Crystal, Symmetry, Case, Method, Remark, Result, observed
Al₂InP₃, Imm2, -, DFT-PBEsol, -, mean atomic volume 21.9 A^3/atom, -
NiO₄Pt, P2/m, "free-standing 2D crystal, N = 2 layers", DFT-PBE, -, electron affinity (EA) 6.84 eV, -
matlockite-type BiIO, -, "free-standing 2D crystal, 1-layer", LAK, -, IP 6.57 eV, -
GeSi₂(100) surface, C2/m, "d_slab = 17.7 Å, hydrogen termination", DFT-PBE, -, IP 4.53 eV, -
Al₅N₆Sc, C2/m, -, rev-vdW-DF2, -, calculated electronic band gap 2.60 eV, -
AlCoFe₂, P4/mmm, -, BLYP, -, average DOS within approximately ±0.2 eV of the Fermi level 0.915 states/eV per atom; Fermi velocity averaged over the Fermi surface 2.494 10⁵ m/s; spin polarization near E_F -59.64 %; highest spin moment of any atom 1.976 μ_B, -
Cd₃O₄Zn, P-43m, -, DFT (r2SCAN), -, compression modulus 117 GPa, -
Zn2SeTe, P3m1, -, Stillinger-Weber (force field), -, VRH shear modulus G 32.73 GPa; Young's modulus (Voigt–Reuss–Hill average) 86.15 GPa; elastic constant C11 132.3 GPa; elastic constant C12 63.28 GPa; elastic constant C13 49.14 GPa; elastic constant C33 118.8 GPa, -
LaSi₄Ti₃, Pm, "point defect V_Si⁰ (site 3 of 4), 32-atom host supercell", DFT (LDA), -, average DOS within approximately ±0.4 eV of the Fermi level 0.729 states/eV per atom, -
Ga₉In₃S₉Se₂Te, P31m, -, MACE-MPA-0+D3(BJ) (machine-learned potential), -, formation energy per atom -0.62 eV atom⁻¹, -
Al₃As₂Ga₂Sb₃(010) surface, Cm, 4.3-Å-thick slab, PET-OMAD-S (machine-learned potential), -, γ_surf 0.53 J/m², -
MoS₄Ti, P-6m2, "point defect Ti_Mo⁰, 24-atom host supercell", r2SCAN+D3(BJ), -, average DOS within approximately ±0.4 eV of the Fermi level 0.361 states/eV per atom, -
W2MoS3Se3, Cm, "sheet, 2 layers", r2SCAN+rVV10, doubtful, electron affinity (EA) 4.23 eV, -
N₂TaW(11-20) surface, P3m1, 6.1-Å-thick slab, DFT-PBEsol, -, IP 3.96 eV, -
Ga4GeS8, C2/m, "(110) surface, 3.5 Å film", DFT-PBE, "doubtful: the cells may differ in a second way, such as a distortion that only some of them made, so their differences needn't come from the stated change", γ_surf 0.18 J/m², -
HfO₄V, P2₁/c, -, DFT-PBEsol, -, minimum nearest-neighbour distance 1.898 angstrom, -
CHfN₂Ti₂(010) surface, Imm2, 8.7-Å-thick slab, DFT-PBE, doubtful: it includes the strain energy of another functional's geometry, γ_surf 1.43 J/m², -
NaO₄TiW, P3m1, "free-standing 2D crystal, 1-layer", DFT (LDA), doubtful: it includes the strain energy of another functional's geometry, formation energy per atom -2.46 eV atom⁻¹, -
SSeSn, P3m1, -, PBE+D3(BJ), -, formation energy per atom -0.45 eV atom⁻¹, -
B27 BFe(001) surface, -, 7.9-Å-thick slab, DFT-PBE, doubtful: it includes the strain energy of another functional's geometry, γ_surf 2.78 J/m², -
S₄SnZr, Imma, -, optB88-vdW, -, electron effective mass 0.28 m₀, -
D019 SnTi₃(0001) surface, -, 7.1-Å-thick slab, DFT-PBE, -, vacuum work function 4.20 eV, -
InGa3N4, Cm, -, SevenNet-0 (machine-learned potential), -, mean atomic volume 12.8 A^3/atom, -
Ag₂GaInSe₄(100) surface, I-4, 6.0-Å-thick slab, HSE06@PBE, -, calculated smallest direct gap 1.629 eV, "bulk AgGa0.5In0.5Se2 (alloy, I-42d): band gap = 1.4 eV (optical transmission edge)"